Computed values

When Zr₄Bi₅P₃ (Pm) is calculated with PET-OMat-S (machine-learned potential), the bulk modulus is 64 GPa.
We ran PET-OMAD-S (machine-learned potential) on VWSi₄ (Cmmm) (+1% [100] uniaxial strain) and found that its strain energy is 1.555 meV per atom and its uniaxial tensile stress (negative in compression) is 3.813 GPa.
When SnSiO4 (Pmn21) (+0.5% biaxial strain in the (001) plane) is calculated with PET-OMat-S (machine-learned potential), the strain energy is 0.554 meV per atom and the mean biaxial stress (tension positive) is 1.729 GPa.
We ran PET-OMat-S (machine-learned potential) on Sn2GeC (Pm) and found that its average volume per atom is 22.2 Å³/atom.
When TiW₄Ru₅ (P4/mmm) is calculated with PET-OMAD-S (machine-learned potential), the ΔEf is -0.04 eV/atom.
We ran DFT-PBE on AlWMo (Imm2) and found that its density of states within about 0.2 eV of the Fermi energy is 0.643 states/eV per atom and its ⟨vF⟩ is 4.842 10⁵ m/s.
We ran PBE+D3 on Rb₆BiAs (P4/mmm) (under 1.5 GPa pressure) and found that its average volume per atom is 38.1 Å³/atom.
We ran PET-MAD-S 1.6 (machine-learned potential) on BaCdSbF (P4/nmm) and found that its ΔEf is -2.04 eV/atom.
We ran DFT-PBE on LaYO₃ (lanthanum yttriate) (P3m1) (under 10 GPa pressure) and found that its average volume per atom is 14.2 Å³/atom.
When Cs₃Bi (tricesium bismuthide) (Fm3̄m) (under 2 GPa pressure) is calculated with GW (G0W0@LDA), the calculated VBM–CBM gap is 1.36 eV. Experimentally, Cs3Bi (phase not stated) at ambient pressure has a band gap of 0.55 eV.
We ran MACE-MPA-0 (machine-learned potential) on Mg₂ZnS₃ (Immm) and found that its average volume per atom is 17.3 Å³/atom.
When ordered PtSe₁.₅Te₀.₅ (P3m1) is calculated with PBE+D3(BJ), the c-axis resistivity–mean free path product is 27.04 10⁻¹⁶ Ω m².
We ran revTPSS on phenacite-type trigermanium tetranitride (input structure in space group P63/m) (remark: doubtful: it includes the strain energy of another functional's geometry) and found that its ΔEf is 0.00 eV/atom. In the lab, Ge3N4 (phase not stated) shows a formation enthalpy of -61.9 kJ/mol (298 K).
When ordered FeCo₂In₀.₅Al₀.₅ (R3̄m) ((0001) biaxial strain, ε = +2.4%) is calculated with DFT-PBE, the average volume per atom is 12.9 Å³/atom.
We ran DFT-PBE on TiNb₂Mo₅ (Cm) ((001) biaxial strain, ε = -2.4%) and found that its density of states within about 0.2 eV of the Fermi energy is 0.658 states/eV per atom, its strain energy is 22.18 meV per atom and its mean biaxial stress (tension positive) is -8.761 GPa.
We ran EAM (force field) on L10 NiFe (P4/mmm) (+0.75% uniaxial strain along [001]) and found that its average volume per atom is 10.3 Å³/atom. Experiment gives unstrained NiFe (P4/mmm) a volume of 11.49 Å³/atom (diffraction).